First-principles data

According to PBEsol, Li2HPS4 (P1) has a volume of 18.1 Å³ per atom.
At the SevenNet-0 (machine-learned potential) level, AsGaCl6 (R-3) shows a volume of 25.0 Å³ per atom.
At the PET-OMat-S (machine-learned potential) level, Ti2ReGa2 (P4/mbm, no. 127) shows an energy of formation of -0.38 eV per atom.
According to LDA, ZrS2 (P63mc) has a theoretical band gap of 0.65 eV. Experiment gives ZrS2 (1T octahedral layered, P-3m1) a band gap of 1.68 eV.